Task: estimate the HSE06@PBE result for α-trisilicon tetranitride (ε = +2.4% along [0001], all other strain components zero).
Answer: calculated smallest direct gap 6.238 eV
As measured, unstrained Si3N4 (P31c) has an optical gap of 5.6 eV (powder, diffuse reflectance edge).

Q: What does DFT-LDA give for orthorhombic CdInAlO4 (cadmium indium aluminum oxide) (Imma) ([001], [100] shear strain component = +3.38%)?
A: The calculated smallest direct gap is 1.326 eV.

Task: estimate the r²SCAN result for wolframite-type magnesium wolframate (P2/c) (biaxial ε∥ = -0.8%, (100) plane).
Answer: calculated smallest direct gap 3.745 eV
Experimentally, unstrained MgWO4 (P2/c) has a band gap of 4.95 eV (77 K, excitation threshold of thermally stimulated luminescence).

Task: estimate the HSE result for Ge3Si (P-6m2) (-2% uniaxial strain along [0001]) (remark: doubtful: the step to a band edge, which was taken from another method's bands, may not hold here).
Answer: calculated smallest direct gap 0.700 eV

Q: What does HSE06@PBE give for tetragonal Zr3GeO8 (I-42m) (+2.4% (001) biaxial strain, out-of-plane dimension fixed)?
A: The calculated smallest direct gap is 5.945 eV.

Task: estimate the mBJ result for rhombohedral ordered PbS0.5Se0.5 (R-3m).
Answer: calculated smallest direct gap 0.915 eV
In the lab, PbS0.5Se0.5 (alloy, Fm-3m) shows a band gap of 0.33 eV (300 K).

Task: estimate the HSE06@PBE result for hexagonal WO3 (P6/mmm).
Answer: calculated smallest direct gap 2.934 eV
Measurements on WO3 (P21/c) find a smallest direct gap of 3.5 eV (direct optical gap, photoelectrochemical).

Q: What does GGA-PBE give for tetragonal Na2Ca2AsSb (P4mm)?
A: The calculated smallest direct gap is 1.102 eV.

Q: What does PBE0@PBE give for vacancy-ordered double perovskite rubidium hexachlorotellurate(IV) (-3.6% (001) biaxial strain, out-of-plane dimension fixed)?
A: The calculated smallest direct gap is 4.263 eV.

Q: What does GGA-PBE give for orthorhombic SnGe2N4 (Imma) (biaxial ε∥ = +1.5%, (001) plane)?
A: The calculated smallest direct gap is 0.272 eV.

Q: What does HSE06@PBE give for orthorhombic Mg2Zn2S3Se (Amm2) (+2% (100) biaxial strain, out-of-plane dimension fixed)?
A: The calculated smallest direct gap is 2.848 eV.

Task: estimate the HSE06@PBE result for trigonal CdMg3S3Te (P3m1) (+2% (0001) biaxial strain, out-of-plane dimension fixed).
Answer: calculated smallest direct gap 1.749 eV

Task: estimate the GLLB-SC result for trigonal Tl2As2SnS6 (P-3).
Answer: calculated smallest direct gap 2.140 eV
As measured, it has a band gap of 1.68 eV (powder, diffuse reflectance).

Task: estimate the HSE06@PBE result for trigonal ordered InP0.5As0.5 (P3m1).
Answer: calculated smallest direct gap 0.910 eV

Task: estimate the PBE0 result for WZ indium monophosphide.
Answer: calculated smallest direct gap 2.034 eV
Experiment gives InP (P63mc) a band gap of 1.42 eV (nanostructure, 300 K, photoluminescence).

Q: What does RPBE give for La5ScO9 (P3m1)?
A: The calculated smallest direct gap is 3.397 eV.

Q: What does HSE06@PBE give for tetragonal ordered In0.5Ga0.5N (P-4m2) (biaxial ε∥ = -3%, (001) plane)?
A: The calculated smallest direct gap is 1.197 eV.
Experimentally, In0.5Ga0.5N (alloy, wurtzite, P63mc) has a band gap of 1.75 eV (film, 295 K, optical absorption).

Task: estimate the HSEsol result for orthorhombic Mg3PAs (Pmm2) (biaxial ε∥ = +3%, (010) plane).
Answer: calculated smallest direct gap 1.868 eV

Q: What does HSE give for InGaPAs (P3m1) (+2.4% biaxial strain in the (0001) plane)?
A: The calculated smallest direct gap is 0.521 eV.

Task: estimate the RPBE result for cubic dipotassium telluride (K2Te) (Fm-3m).
Answer: calculated smallest direct gap 2.255 eV

Q: What does HSE03 give for CdI2-type magnesium diiodide (biaxial ε∥ = -0.8%, (0001) plane)?
A: The calculated smallest direct gap is 4.585 eV.

Task: estimate the PBE0@PBE result for InGaAl2P4 (Pm) (+2.25% shear strain between [001] and [100]).
Answer: calculated smallest direct gap 2.855 eV

Q: What does HSE06@PBE give for trigonal CaZnO2 (calcium zinc oxide) (P3m1)?
A: The calculated smallest direct gap is 3.293 eV.

Task: estimate the r²SCAN result for a 2D form of stannous sulfide (SnS) (remark: doubtful: it relaxed to a cell whose proportions differ from the given one's by over 8%).
Answer: calculated smallest direct gap 2.045 eV